Simulation summary

With LDA, we obtain for CoNi (P4/nmm) a density of states within about 0.2 eV of the Fermi level of 1.203 states/eV per atom, a mean Fermi velocity of 2.796 10⁵ m/s, a spin polarisation near the Fermi level of -70.03 % and a largest spin moment on one atom of 1.612 μB. Experiment gives CoNi (alloy, Fm-3m) an ordered moment of 1.8 μB (for Co, neutron diffuse scattering).
With PBEsol, we obtain for SrCu3 (R-3m) a density of states within about 0.2 eV of the Fermi level of 0.396 states/eV per atom and a mean Fermi velocity of 6.273 10⁵ m/s.
With r2SCAN, we obtain for Pb2Cr3As2O2 (I-4m2) a density of states within about 0.2 eV of the Fermi level of 0.369 states/eV per atom, a spin polarisation near the Fermi level of 27.51 % and a largest spin moment on one atom of 3.531 μB.
With OFR2, we obtain for Hf5ZrZn2O2 (Amm2) a density of states within about 0.2 eV of the Fermi level of 0.598 states/eV per atom.